Simulation summary

With WC, we obtain for rhombohedral MnS in R-3m a maximum spin magnetic moment on a single atom of 4.102 μB. When MnS (Fm-3m) is measured, the ordered moment is 4.54 μB (for Mn, at 4.2 K, by neutron diffraction).

With r2SCAN meta-GGA, we obtain for a 2D sheet of Cl2Co (in-plane uniaxial ε = +1%, ⊥ shortest lattice translation) a maximum spin magnetic moment on a single atom of 2.633 μB.

Calculations on hexagonal Gd2O3 in P-3m1 with PBEsol0 yield a maximum spin magnetic moment on a single atom of 6.851 μB.

Calculations on tetragonal LaNa2NdO4 in I-4m2 (+1% strain applied along the [110] axis) with DFT (PBEsol) (remark: doubtful: the cells may be in different spin or electronic states, so their differences needn't come from the stated change) yield a maximum spin magnetic moment on a single atom of 2.831 μB and a total energy per atom referenced to zero strain of -34.65 meV/atom.